[PBE+D3(BJ)] BiAsSeTe2 in R3m, in the BiSbSeTe2 lattice: softest optical mode frequency at q = 0 (negative if unstable) = 37.67 1/cm
[DFT (PBE)] Al4NP3 in R3m: volume = 18.2 Å3/atom
[r2SCAN meta-GGA] HfZrTi2N4 in Pmmm, -0.8% biaxial strain in the (010) plane: volume = 10.7 Å3/atom
[MACE-MPA-0 (machine-learned potential)] BiRuO3 in R3m: softest optical mode frequency at q = 0 (negative if unstable) = 80.41 1/cm
[RPBE] NiVSbO6 in Cc (remark: not the ground state; doubtful: it includes the strain energy of another functional's geometry): heat of formation = -1.28 eV per atom
[rigid-ion Morse (force field)] Ba2ZrSnO6 in P4/mmm (remark: without LO-TO splitting): highest phonon wavenumber at q = 0 (without LO–TO splitting) = 847 1/cm
[MACE-MPA-0 (machine-learned potential)] ilmenite-type CoTiO3: volume = 10.7 Å3/atom; vs expt.: volume = 10.27 Å³/atom (diffraction)
[DFT-LDA] MnFePd3Ni3 in P-4m2, +1% uniaxial strain parallel to [110]: net magnetization = 1.17 μ_B/atom
[PET-OMAD-S (machine-learned potential)] MgSiN2 in R3m: volume = 10.9 Å3/atom
[DFT (PBEsol)] PbBiFeTiO6 in Imm2, -1% isotropic strain within the (100) plane: directional harmonic mean hole mass ⟨1/mh*⟩⁻¹ = 1.879 m₀, highest spin magnetic moment among all atomic sites = 3.859 μB, energy difference ΔE with respect to the unstrained lattice = 1.762 meV per atom, mean in-plane normal stress in the tension-positive convention = -1.840 GPa
[DFT (PBEsol)] ZnN2O6 in Pa-3, -3% isotropic strain within the (110) plane: calculated direct gap Eg,dir = 3.238 eV
[r2SCAN meta-GGA] CoNi2Si6 in I4/mmm, at 4.5 GPa: electronic DOS in a window of about ±0.2 eV centered on the Fermi energy = 0.121 states/eV per atom
[PET-OMat-S (machine-learned potential)] L11 NiCu in R-3m, +3% uniaxial strain along [0001]: energy difference ΔE with respect to the unstrained lattice = 8.284 meV per atom, σ (uniaxial, tension positive) = 7.821 GPa
[DFT (PBEsol)] HfTaNbN3 in Imm2, at 16 GPa: volume = 10.3 Å3/atom
[Tersoff (force field)] ordered Ge0.7Si0.3 in R3m, +3% isotropic strain within the (0001) plane: volume = 22.9 Å3/atom
[PET-MAD-S 1.6 (machine-learned potential)] AgCuPdGe in F-43m: volume = 14.7 Å3/atom